Simulation summary

At the GGA-PBEsol level, PtCu2Al3 (Fmm2) (at 3 GPa) shows a cell volume per atom of 13.7 Å3/atom.

At the PET-MAD-S 1.6 (machine-learned potential) level, scandium (Im-3m) shows a cell volume per atom of 25.2 Å3/atom. In experiments on Sc (P63/mmc), the volume is 24.81 Å³/atom (diffraction).

At the SevenNet-0 (machine-learned potential) level, GdVO4 (I41/amd) shows a cell volume per atom of 14.2 Å3/atom. As measured, it has a volume of 13.86 Å³/atom (293 K, diffraction).

According to rVV10, ordered W0.25Mo0.75Se0.5Te1.5 (P3m1) ([0001] axis strained uniaxially by -0.75%) has a cell volume per atom of 25.1 Å3/atom.